Calculated properties

## Ti2Cu3Al in Cmmm, No. 65, (100) slab, 8.3 Å film
LDA results
remark: doubtful: it includes the strain energy of another functional's geometry
surface energy: 1.99 J/m²

## Na2ReI6 in P-31m, No. 162
r2SCAN+rVV10 results
remark: not the ground state; doubtful
hole mass (harmonic mean over directions): 1.363 m_e

## CoCu2Al in C2/m, No. 12, (010) slab, 5.4 Å film
r²SCAN results
magnetic moment: 0.40 μB per atom

## bcc Fe in Im-3m, (110) surface, 9.9 Å film
LDA results
magnetic moment: 2.11 μB per atom

## Nb3Rh in Pm-3n, No. 223, Rh-site Pb, 1 in 8
HSE06 results
density of states within about 0.4 eV of the Fermi level: 0.654 states/eV per atom

## In3Ga3As4Sb2 in Pmm2, Sn substituting for Sb (next to 4 In), 1 in 4
HSE06 results
remark: doubtful
substitution energy: 0.85 eV

## CoNi7 in Fm-3m, No. 225
RPA@PBEsol results
remark: doubtful: it includes the strain energy of another functional's geometry
formation energy: 0.01 eV per atom

## ordered GaP0.2As0.6Sb0.2 in Cm, No. 8, (010) slab, 8.1 Å film
HISS+SOC results
calculated band gap: 1.73 eV

## CaSb in R3m, No. 160, (11-20) slab, 7.2 Å film
HSE06 results
remark: doubtful: it includes the strain energy of another functional's geometry
surface energy: 0.73 J/m²

## B7N5P2 in R3m, Si substituting for B (site 5 of 7), 14.3% Si
HSE12s results
density of states within about 0.4 eV of the Fermi level: 0.067 states/eV per atom

## MgIr8 in I4/mmm, No. 139, (100) slab, 8.2 Å film
r²SCAN results
mean distance to the nearest neighbour: 2.616 Å
distance between the film's outermost nuclei: 6.568 Å
shortest distance between two atoms: 2.588 Å

## scandium thiophosphate (ScPS4), Sc-site Pb in a sheet, 1 in 6
r2SCAN+rVV10 results
remark: doubtful: it includes the strain energy of another functional's geometry
substitution energy: 5.13 eV

## KLi2Sb in Pmmn, No. 59, (100) slab, 14.2 Å film
r2SCAN+rVV10 results
calculated band gap: 1.41 eV

## Cs2Rb2OBr2 in I4/mmm, No. 139, neutral Br vacancy, 35-atom cell, from the pure elements
PET-OMat-S (machine-learned potential) results
formation energy: 3.98 eV

## In4Ga3N7 in Cm, No. 8, In-site Hg (site 3 of 4), 1 in 12
r²SCAN results
lattice constant a: 5.843 Å
lattice constant b: 3.374 Å
lattice constant c: 19.70 Å
mean distance from the doped site to its 4 nearest neighbours: 2.239 Å
change in volume per atom: 0.278 %

## ordered HfSnS1.5Se2.5 in P3m1, No. 156, neutral Se-on-Sn antisite defect (next to 6 Se), 36-atom cell
r2SCAN+D3(BJ) results
mean outward shift of the defect site's first shell of neighbours: -0.035 Å
largest shift of a host atom: 0.040 Å

## VPt3S4Se4 in Pm
HSE06+D3 results
calculated band gap: 0.70 eV

## scandium sesquitelluride (Sc2Te3) in Immm, No. 71, neutral F at an interstitial site, 45-atom cell, Te-rich
WC results
remark: doubtful: it includes the strain energy of another functional's geometry
formation energy: -2.73 eV

## BaNi2Ge in R-3m, No. 166, (11-20) slab, 4.1 Å film
vdW-DF results
remark: doubtful: it includes the strain energy of another functional's geometry
surface energy: 0.94 J/m²

## Ta4CrMn in P4/mmm, No. 123
PBEsol results
density of states within about 0.4 eV of the Fermi level: 0.772 states/eV per atom

## ordered Sn0.25Ge0.75SeS in P1, No. 1
r2SCAN+D3(BJ) results
mean distance from Sn to its 4 nearest neighbours: 2.509 Å

## ScVO4 in C2/c
DD-r2SCANH results
calculated widest gap near the Fermi level: 4.169 eV
calculated gap between filled and empty levels: 4.169 eV
lab value: ScVO4 (I41/amd): optical gap 3.49 eV (77 K, lowest band of the luminescence excitation spectrum)

## Mg4Sc3Ag in P4/mmm, No. 123, Sc-site Ti (14-fold site), 1 in 12
MS-B86bl results
remark: doubtful: the cells may be in different spin or electronic states, so their differences needn't come from the stated change
density of states within about 0.4 eV of the Fermi level: 0.726 states/eV per atom

## caesium calcium iodide (CsCaI3) in Cmcm, No. 63, I-site Se (5-fold site), 1 in 18
r²SCAN results
net spin moment of the cell: 1 μB
largest spin moment on one atom: 0.702 μB